Computed values

According to optB88-vdW, a free-standing 2D crystal of zirconium sulfide ZrS2 has a mean in-plane Young's modulus of the sheet of 75.04 N/m.
According to GGA-PBE, the indium aluminum selenide InAlSe3 in #194 (in the InAlS3 lattice) has a calculated band gap of 0.6 eV.
According to MACE-MPA-0 (machine-learned potential), ordered Zr0.25Ti0.75Si in #6 has a bulk modulus of 144 GPa.
At the LDA level, Cd6Se5Te in R3 shows an electron effective mass of 0.05 m_e.
At the GGA-PBE level, the Ru-Pt compound Ru5Pt3 in #25 (uniaxial [100] strain of -1%) shows a volume of 14 Å³/atom.
At the AM05 level, the cobalt nickel oxide CoNi3O4 in #65 (uniaxial [001] strain of +1%) shows a magnetic moment of 0.9 μB/atom.
According to GGA-PBEsol, the lanthanum yttrium gallium oxide LaYGa2O6 in #123 has a volume of 11 Å³/atom.
At the GGA-PBEsol level, ZrSn3S8 in R-3m shows an elastic Debye temperature of 279.1 K.
At the GGA-PBE level, the chromium hydride CrH2 in #225 (remark: not the ground state) shows a density of states within about 0.2 eV of the Fermi level of 0.492 states/eV per atom, a mean Fermi velocity of 3.613 10⁵ m/s and a spin polarisation near the Fermi level of 22.82 %.
According to LDA, epsilon-CoSi (-4.5% equibiaxial strain in (001)) has a volume of 10 Å³/atom.
In the lab, CaPd2 (Fd-3m) shows a = 7.665 Å (powder). At the GGA-PBE level, cubic Laves phase CaPd2 shows a lattice constant a of 7.741 Å, a density of 7.245 g/cm³ and a mean distance to the nearest neighbour of 2.894 Å.
According to GGA-PBE, a free-standing 2D crystal of tin sulfide SnS (in the SnSe lattice) (remark: doubtful: a control may not isolate what it is meant to, or may not be quite as described) has an electron effective mass of 0.25 m_e.
At the rVV10 level, WVSTe3 in #156 shows a formation energy of -0.3 eV/atom.
According to LDA+U, BaSrTi2O6 in P4/mmm (on the lattice of BaSrHf2O6) has an electron effective mass of 0.67 m_e.
According to HSE06@PBE, a free-standing 2D crystal of BiSb3Te6 has a calculated band gap of 1.1 eV.
As measured, LuN (Fm-3m) has a volume of 13.53 Å³/atom (diffraction). According to GGA-PBEsol, LuN in Fm-3m has a volume of 13 Å³/atom.
According to HSEsol, rutile SnO2 in P42/mnm (-1.2% biaxial strain in the (110) plane) (remark: doubtful: it includes the strain energy of another functional's geometry) has an energy relative to the unstrained cell of -4.062 meV/atom.
At the GGA-PBEsol level, the Fe-Co compound Fe5Co2 in #69 shows a volume of 11 Å³/atom.
At the GGA-PBEsol level, the bismuth ruthenium oxide BiRuO3 in #161 (+2% equibiaxial strain in (0001)) shows a volume of 12 Å³/atom.
In the lab, TaN (P-6m2) shows a = 2.933, c = 2.864 Å (WC type, formed under pressure). In the lab, TaN (phase not stated) shows a density of 13.8 g/cm³ (given as specific gravity). At the GGA-PBE level, theta-TaN in #187 shows a density of 14.79 g/cm³, a mean distance to the nearest neighbour of 2.238 Å, a lattice constant a of 2.952 Å, a lattice constant c of 2.900 Å and a mean distance from the Ta site to its 6 nearest neighbours of 2.238 Å.
According to PBE0@PBE, Cd4P6ICl in #5 (ε_biax = +1.6% in the (010) plane, all other strains zero) has a calculated smallest direct gap of 2.883 eV.
At the GGA-PBE level, TiSiO4 in #65 (ε_biax = +1% in the (001) plane, all other strains zero) shows a hole mass (harmonic mean over directions) of 2.054 m_e, an energy relative to the unstrained cell of 2.756 meV/atom and a mean in-plane stress, positive in tension of 4.576 GPa.
At the GGA-PBE level, ordered In0.25Ga0.75N in #156 (+0.5% equibiaxial strain in (0001)) shows a volume of 13 Å³/atom.
According to GGA-PBE, RbCuCrN2 in P-4m2 has a magnetic moment of 0.4 μB/atom.